Formula  Space group  System  Theory  Remark  Volume [Å³ per atom]  experiment
monoclinic RbTlAu₂Te₂  #12  -  DFT (PBEsol)  -  30.7  -
hexagonal Ta₃In  #194  -  rSCAN  -  18.9  -
triclinic Au₄S₄I₃Br  #1  -  optB88-vdW  -  28.6  -
A15 V₃Sn  #223  -0.5% (001) biaxial strain  r2SCAN+SOC  -  14.9  unstrained V3Sn (Pm-3n): volume = 15.23 Å³/atom (diffraction)
orthorhombic Li₄CuNI₂  #71  -  PBEsol+U  -  19.5  -
rhombohedral BaHfTe₃  #167  -  SCAN+rVV10  -  34.4  -
tetragonal Tl₂GeS  #122  -  DFT-LDA  -  29.0  -
TaAlAg4  F-43m  -  HSE06 hybrid DFT  -  17.9  -
LaV2Si2C  P4/mmm  -  DFT (PBEsol)  -  15.1  -
alpha-VIr  Cmmm  -  DFT-LDA  -  13.1  volume = 13.67 Å³/atom (diffraction)
antiperovskite Er₃InC  -  -  DFT (PBEsol)  not the ground state  22.6  -
cubic K₂HfTaO₆  #225  -  SCAN+rVV10  -  13.3  -